CsBi(SO4)2 (space group P-3) by r2SCAN → ion-clamped dielectric constant 2.83
ScOBr (space group Pmmn), gap: own, wavelength: 589, thickness: 500 by r²SCAN+D4 with independent particles and r²SCAN+D4's gap, at 589 nm → refractive index at 589 nm (for photon energies below the direct gap) 2.08, double refraction at 589 nm (if that is longer than the direct-gap wavelength) 0.235
BaCd2P2 (space group P-3m1) by an optimally tuned hybrid (PBE-based, with a spin-orbit correction) → min. direct gap minus E_g (optimally tuned hybrid DFT) 0.00 eV
lutetium scandium telluride Lu3ScTe6 (space group C2/m) by r2SCAN → mass per unit volume 6.87 g cm⁻³, cohesive energy (E_coh) 4.58 eV atom⁻¹
Bi2SiO5 (space group Cmcm) by r2SCAN → V/N 13.8 Å³/atom
RbNa3TiS4 (space group R3m) by an optimally tuned hybrid with spin-orbit coupling → computed E_g 5.44 eV
fergusonite SmNbO4 by HSE06 (remark: 4f levels left out) → computed minimum direct band gap 5.35 eV; vs expt.: band gap = 4.95 eV (monoclinic fergusonite, powder, UV-vis diffuse reflectance)
lithium zinc phosphide LiZnP (space group P63mc) by PBEsol → V/N 14.7 Å³/atom; vs expt.: LiZnP (F-43m): volume = 16.08 Å³/atom (diffraction)
half-Heusler YNiBi by r²SCAN+rVV10 → m_h* along the heaviest direction 0.28 m_0, VB1–VB2 splitting at the VBM 0.00 eV, smallest splitting between the lowest and next conduction bands near the conduction band minimum 2.07 eV, smallest energy separation to the next band among states near the valence band maximum 0.00 eV, heavier-carrier mean m* 0.62 m_0, contrast between the preferred directions of electrons and holes 1.0; vs expt.: hole mass = 0.4 m_e (powder, 300 K, density-of-states mass from Seebeck and Hall data)
columbite-type ZnV2O6 by r2SCAN → V/N 10.0 Å³/atom; vs expt.: ZnV2O6 (C2): volume = 11.07 Å³/atom (diffraction)
PNO4 (space group P21/c), start: HSE06 by G0W0@HSE06 → min. E_g^dir (G0W0, HSE06 start) 5.92 eV, E_g^dir − E_g (HSE06+G0W0) 0.00 eV
Zn2GaTe2Cl3 (space group Cm) by r²SCAN+rVV10 → heat of formation -0.94 eV atom⁻¹
CoAlV2O8 (space group P2) by r2SCAN → computed E_g 0.70 eV
lithium aluminum hydride LiAlH4 (space group I41/a) by r²SCAN+rVV10 → mass per unit volume 1.20 g cm⁻³, formation energy ΔE_cp relative to the most competing phases 35 meV/atom, cohesive energy (E_coh) 2.65 eV atom⁻¹; vs expt.: LiAlH4 (P21/c): cohesive energy = 1472.7 kJ/mol (298.15 K, atomisation enthalpy at 298 K); LiAlH4 (phase not stated): density = 0.917 g/cm³ (298 K, monoclinic)
platinum aluminum silicide Pt4Al5Si3 (space group P-43m) by PBEsol → heat of formation -0.79 eV atom⁻¹
CuTl2AlP2 (space group Ibam) by r²SCAN+rVV10 → V/N 21.5 Å³/atom